1. orthorhombic ZrNiSi₂(001) slab [Cmcm], thickness t = 9.6 Å: DFT-r2SCAN work function Φ 4.49 eV
2. orthorhombic Cu2GeSe3 [Imm2], Pt substituting for Ge, 1 in 5: BEEF-vdW electronic density of states near the Fermi level (within about 0.4 eV) 0.298 states/eV per atom
3. rhombohedral CoAg₂Al₂(112̄0) slab [R3m], thickness t = 8.4 Å: r²SCAN+rVV10 electronic density of states near the Fermi level (within about 0.2 eV) 0.429 states/eV per atom, spin polarisation of the electronic states near the Fermi level -11.01 %, largest on-site spin moment 1.878 Bohr magnetons
4. orthorhombic Tl₂HgSe₂(010) slab [Pbam], thickness t = 11.4 Å: DFT-HSE06 computed band-gap energy 1.83 eV
5. cubic CrPt₆Cu [Fm3̄m]: DFT (LDA) electronic density of states near the Fermi level (within about 0.4 eV) 1.130 states/eV per atom, spin polarisation of the electronic states near the Fermi level 19.41 %, largest on-site spin moment 2.440 Bohr magnetons
6. monoclinic lead cobalt tungstate [C2/m]: DFT-HSE06 (remark: not the ground state) computed largest energy gap near the Fermi level 2.491 eV, computed energy gap between occupied and unoccupied states 2.491 eV, largest on-site spin moment 2.716 Bohr magnetons
7. orthorhombic Sc₃CAs [Cmcm], neutral Asᵢ, 30 atoms per supercell: DFT-r2SCAN maximum change in position of a host atom 2.382 Å
8. monoclinic AcLaTl₂Te₄ [P2/m]: SevenNet-l3i5 (machine-learned potential) atomic volume 40.2 Å³ per atom
9. orthorhombic CrMnNi₄ [Amm2]: MACE-MPA-0 (machine-learned potential) VRH shear modulus G 72.13 GPa, VRH Young's modulus 185.3 GPa, highest Γ-point phonon frequency of the simulation cell 252.3 cm^-1, ν_H 0.284, polycrystalline longitudinal elastic wave velocity v_l 5.331 km/s, speed of sound (shear waves, polycrystal) 2.925 km/s
10. hexagonal Nb₂Fe₃Si [P6₃/mmc]: DFT-r2SCAN electronic density of states near the Fermi level (within about 0.4 eV) 0.884 states/eV per atom, largest on-site spin moment 2.489 Bohr magnetons
11. Mg4Hf2Zr2Cu3AgIn4 [Cmm2]: PET-OMAD-S (machine-learned potential) bulk elastic modulus 87 GPa
12. rhombohedral Sc₄Ir₃(0001) slab [R3̄m], thickness t = 14.6 Å: r²SCAN+SOC work function Φ 2.88 eV
13. cubic ordered Nb₃Se₀.₂₅S₀.₇₅ [Fm3̄]: MS-PBEl (remark: doubtful: it includes the strain energy of another functional's geometry) mixing energy relative to Nb₃S and Nb₃Se in the Pm3̄n structure 2.888 meV/atom
14. Nb2O5 [P21/m]: rev-vdW-DF2 formation energy per atom -2.81 eV per atom [experimental value: Nb2O5 (phase not stated): formation enthalpy -1939 kJ/mol (298 K)]
15. rhombohedral MgHfAs₂ [R3m]: BEEF-vdW (remark: doubtful: it includes the strain energy of another functional's geometry) formation energy per atom -0.66 eV per atom
16. trigonal Mg₆Rh₂Pd(101̄0) slab [P3̄m1], thickness t = 7.8 Å: MS-B86bl work function Φ 3.72 eV
17. tetragonal BaIr₂BP [I4mm], Ga(B), sublattice concentration 1/5: DFT-r2SCAN substitutional energy -0.27 eV
18. Ge5Si2 [Imma], neutral Ge vacancy (site 1 of 3), 28-atom cell, Si-rich: DFT (LDA) (remark: doubtful: it includes the strain energy of another functional's geometry) defect formation energy 2.35 eV
19. WC-type tantalum mononitride, Pd(Ta), Pd doping level: 5.56%: DFT-r2SCAN electronic density of states near the Fermi level (within about 0.4 eV) 0.124 states/eV per atom
20. monoclinic YCo₃ [C2/m]: DFT-PBEsol electronic density of states near the Fermi level (within about 0.4 eV) 1.334 states/eV per atom, spin polarisation of the electronic states near the Fermi level -55.36 %, largest on-site spin moment 1.440 Bohr magnetons [experimental value: YCo3 (R-3m): ordered moment 0.4 μB (single crystal, for Co, polarised neutron diffraction)]
21. tetragonal YCoSb₂(101) slab [P4/nmm], thickness t = 7.8 Å: v2-sregTM magnetization M 0.26 Bohr magnetons per atom
22. tetragonal Ir₃RhIn₄(100) slab [I4/mmm], thickness t = 4.6 Å: MACE-MPA-0 (machine-learned potential) specific surface energy 1.26 J/m^2
23. trigonal Ba₆Pd₂Zn [P3̄1m]: MACE-MPA-0 (machine-learned potential) second-order elastic constant C44 7.14 GPa, ν_H 0.292, polycrystalline longitudinal elastic wave velocity v_l 2.364 km/s, speed of sound (shear waves, polycrystal) 1.282 km/s, Debye temperature Θ_D from the average sound velocity 116.8 K
24. CaMgAu4In2 [C2/m]: DFT-r2SCAN electronic density of states near the Fermi level (within about 0.4 eV) 0.320 states/eV per atom